DFT results

MgZn4S3Se2 in R3m by AM05 => m_e* 0.15 mₑ
Cs2AgYF6 in Fm-3m, on the lattice of Cs2NaYF6 by r²SCAN => m_e* 0.50 mₑ
Hf₃SnO₈ in #25, uniaxially strained by +2% along [100], zero transverse strain by GGA-PBEsol => m_e* 0.42 mₑ
rosiaite-type lead metaantimonate, (101̄0) biaxial strain, ε = +2.4% by r2SCAN+rVV10+SOC => m_e* 0.40 mₑ
scandium orthoaluminate in #155, uniaxial strain ∥ [0001]: -2% by vdW-DF (remark: doubtful) => m_e* 1.99 mₑ
Ge₂Ga₂O₅ in #164 by r²SCAN => m_e* 0.90 mₑ
Ge5Si11 in Pm, +1% biaxial strain in the (001) plane, other dimensions held by GGA-PBE => m_e* 0.28 mₑ
CdZnCl₂Br₂ in #8, (100) biaxial strain, ε = +1% by DFT-LDA => m_e* 0.29 mₑ
wurtzite zinc monosulfide, uniaxial strain ∥ [112̄0]: -2.4% by GGA-PBEsol => m_e* 0.17 mₑ [measured: unstrained ZnS (P63mc): electron mass = 0.28 m_e (experimental value quoted from Madelung's 1992 compilation)]
SiGe₅N₈ in #6, +1.5% (001) biaxial strain, out-of-plane dimension fixed by DFT-LDA => m_e* 0.30 mₑ
sulvanite-type Cu3TaS4 in P-43m by GGA-PBE => m_e* 1.28 mₑ
yttrium indate in #155 by GGA-PBEsol => m_e* 0.32 mₑ
defect chalcopyrite zinc gallium sulfide by r²SCAN => m_e* 0.25 mₑ
Sn₇ZnO₈ in #8 by rev-vdW-DF2 (remark: doubtful: the k-points may have missed a band edge, or a crossing of bands) => m_e* 0.48 mₑ
Sc₂SeTe₂, atomically thin sheet by GLLB-SC => m_e* 0.49 mₑ
LiHNb₂O₆ in #146 by TPSS (remark: doubtful: the k-points may have missed a band edge, or a crossing of bands) => m_e* 1.70 mₑ
tetragonal BiOI in P4/nmm by PBE+D3(BJ) => m_e* 0.27 mₑ
Ga2AlN3 in P3m1, +6.75% shear strain between [1-100] and [0001] by GLLB-SC => m_e* 0.21 mₑ
Li₄SiGeO₆ in #8, uniaxial strain ∥ [001]: +2.4% by GGA-PBEsol => m_e* 0.57 mₑ
calcite-type zinc(II) carbonate, (101̄0) biaxial strain, ε = +1.5% by GGA-PBE => m_e* 0.66 mₑ
lanthanum aluminium oxide in #74 by GGA-PBEsol => m_e* 0.63 mₑ
α-Al2O3 in R-3c by MS2 => m_e* 0.38 mₑ
SnSi2O6 in C2, on the lattice of GeSi2O6 by rVV10 => m_e* 0.50 mₑ
Mg₄S₂SeTe in #156 by GGA-PBE => m_e* 0.23 mₑ
AuScHf₂O₆ in #25 by DFT-LDA => m_e* 0.42 mₑ
KNbO₂S in #99 by GGA-PBEsol (remark: doubtful) => m_e* 0.49 mₑ
In2AlAs3 in Pm, +1.2% uniaxial strain along [100] by r²SCAN => m_e* 0.05 mₑ
CdMgZn₂Se₂Te₂ in #35 by r²SCAN => m_e* 0.14 mₑ
KLaSiS₄ in #11, uniaxial strain ∥ [100]: -1% by GGA-PBEsol => m_e* 1.35 mₑ
Hf₂ZrTiS₈ in #82 by GGA-PBE (remark: doubtful) => m_e* 2.62 mₑ
51R-carborundum in #160 by r²SCAN => m_e* 0.47 mₑ [measured: SiC (alpha, wurtzite, P63mc): electron mass = 0.6 m_e (300 K)]
Mg2GeSiN4 in Pc by revPBE+D3 => m_e* 0.29 mₑ